Computed values

Within PBEsol, a neutral Li-on-Ta antisite in Li3TaO4 (Pmn21) (32-atom cell) is found to have a theoretical largest spacing between adjacent energy levels near the Fermi level of 3.360 eV and a theoretical E_LUMO − E_HOMO of 0.000 eV. As measured, undoped Li3TaO4 (alloy, Fm-3m) has a band gap of 4.65 eV.